First-principles data

crystal; symmetry; system; method; remark; result; experimental value
ordered MgS0.875Se0.125; #156; -1% uniaxial strain along [1-100]; SevenNet-l3i5 (machine-learned potential); -; "energy relative to the unstrained cell 0.397 meV/atom; uniaxial stress, positive in tension -0.537 GPa"; -
ordered In0.8Al0.2P; #160; -; PBE0; -; calculated band gap 2.43 eV; In0.8Al0.2P (P63mc): band gap = 1.8 eV (nanostructure, 300 K, broad cathodoluminescence peak assigned to the shell)
PtVS4; #10; -; PBE+D3(BJ); -; "density of states within about 0.2 eV of the Fermi level 0.422 states/eV per atom; spin polarisation near the Fermi level 75.19 %; shear modulus (Hill average) 32.00 GPa; Young's modulus (Hill average) 80.12 GPa; largest spin moment on one atom 1.026 μB; Poisson's ratio (Hill average) 0.252"; -
Si; Ia-3; -; PBEsol; without LO-TO splitting; highest zone-center phonon 457 cm-1; Si (diamond, Fd-3m): highest zone-centre phonon = 520.2 cm⁻¹ (single crystal, 298 K, Raman scattering)
GaAs; P63/mmc; on the lattice of AlAs; PET-OMat-S (machine-learned potential); -; lowest optical phonon at the zone centre (negative if imaginary) 96.92 cm⁻¹; -
C15 LaNi2; Fd-3m; +0.5% biaxial strain in the (110) plane; PBE; -; "density 8.452 g/cm³; mean distance to the nearest neighbour 2.751 Å; shortest distance from La to its first shell of neighbours 3.047 Å; longest distance from La to its first shell of neighbours 3.201 Å; strain normal to the (110) plane -0.539 %"; -
1T-HfSe2; P-3m1; -; rev-vdW-DF2; -; "shear modulus (Hill average) 24.25 GPa; Young's modulus (Hill average) 59.08 GPa; elastic constant C11 120.2 GPa; elastic constant C12 24.16 GPa; elastic constant C13 9.21 GPa"; -
VWO5; Pmn21; -1.2% biaxial strain in the (001) plane; PBEsol; -; "density of states within about 0.4 eV of the Fermi level 0.279 states/eV per atom; spin polarisation near the Fermi level 66.24 %; largest spin moment on one atom 0.674 μB; energy relative to the unstrained cell 3.164 meV/atom; mean in-plane stress, positive in tension -3.337 GPa"; -
LiNbO3-type magnesium metasilicate; -; -1.2% biaxial strain in the (0001) plane; PBE0@PBE; -; calculated smallest direct gap 8.062 eV; unstrained MgSiO3 (enstatite, Pbca): band gap = 8.8 eV (300 K, normal-incidence specular reflectance)
Ba2ZrTiO6; P4/mmm; +1% uniaxial strain along [001]; rigid-ion Morse (force field); -; volume 13.9 Å³/atom; -
WNbS4; #187; -; GFN1-xTB (tight binding); -; bulk modulus 57 GPa; -
face-centered cubic palladium; -; -; PW91; -; bulk modulus 169 GPa; bulk modulus = 182 GPa (293 K)